{"compound": "VOCl (vanadium(III) oxychloride)", "system": "isolated sheet, biaxially strained in plane by -2%", "method": "DFT (PBEsol)", "near-Fermi-level density of states (DOS, window half-width ≈ 0.2 eV) [states/eV per atom]": 0.934, "spin polarization ratio near the Fermi energy [%]": 100, "largest atomic spin magnetic moment [Bohr magnetons]": 1.850, "strain-induced change in total energy [meV/atom]": 8.307, "avg. in-plane σ_2D (tension > 0) [N/m]": -2.429}
{"compound": "tetragonal TiNbRu₂", "space_group": "P4/mmm, #123", "system": "(001) plane strained biaxially by +1%", "method": "MACE-MPA-0 (machine-learned potential)", "mean atomic volume [Å^3/atom]": 15.4}
{"compound": "cubic calcium titanate", "method": "GW (G0W0@PBE)", "calculated bandgap energy [eV]": 3.35, "experiment": "CaTiO3 (Pnma): band gap = 3.4 eV (single crystal)"}
{"compound": "tetragonal LaSc₂S₄I", "space_group": "P4/mmm, #123", "system": "uniaxially strained by -1% along [100]", "method": "DFT (PBEsol)", "cell parameter along the c axis [Å]": 10.46, "ρ_calc [g/cc]": 3.381, "⟨d_NN⟩ [Å]": 2.579, "minimum distance from Sc to its nearest neighbors [Å]": 2.475, "longest Sc–neighbour distance in the first coordination sphere [Å]": 2.796, "mean lateral strain ε_lat [%]": 0.389}
{"compound": "tetragonal NaBiTi₂O₆ (sodium bismuth titanate)", "space_group": "P4mm, #99", "method": "r2SCAN meta-GGA", "remark": "doubtful", "cell parameter along the c axis [Å]": 4.309}
{"compound": "monoclinic Na₂LaYO₄", "space_group": "C2/m, #12", "system": "uniaxially strained by -1% along [100]", "method": "DFT (PBE)", "m_e* [m₀]": 0.45}
{"compound": "orthorhombic KLaTi₂O₆", "space_group": "Amm2, #38", "system": "uniaxially strained by -2% along [001]", "method": "MACE-MPA-0+D3(BJ) (machine-learned potential)", "remark": "doubtful", "strain-induced change in total energy [meV/atom]": 4.090, "uniaxial tensile stress (negative in compression) [GPa]": -5.482}
{"compound": "tetragonal CuIn₄", "space_group": "I4/mmm, #139", "method": "PET-OMat-S (machine-learned potential)", "remark": "doubtful: it relaxed to a cell whose proportions differ from the given one's by over 8%", "mean atomic volume [Å^3/atom]": 23.5}
{"compound": "rhombohedral KO₃Br", "space_group": "R3m, #160", "system": "(0001) plane strained biaxially by -3%", "method": "HSE06@PBE", "calculated bandgap energy [eV]": 5.22}
{"compound": "Ni3Cu3Sn2", "space_group": "Pm", "system": "-2% uniaxial strain along [100]", "method": "r2SCAN meta-GGA", "mean atomic volume [Å^3/atom]": 13.1}
{"compound": "MnP-type palladium monogermanide", "space_group": "Pnma, #62", "system": "under +1.2% shear between [100] and [001]", "method": "PET-OMAD-S (machine-learned potential)", "strain-induced change in total energy [meV/atom]": 0.553, "stress in shear [GPa]": 0.943}
{"compound": "trigonal MnNiP₂", "space_group": "P3̄m1, #164", "method": "DFT (PBE)", "remark": "doubtful", "average band velocity magnitude at E_F [10⁵ m/s]": 4.369}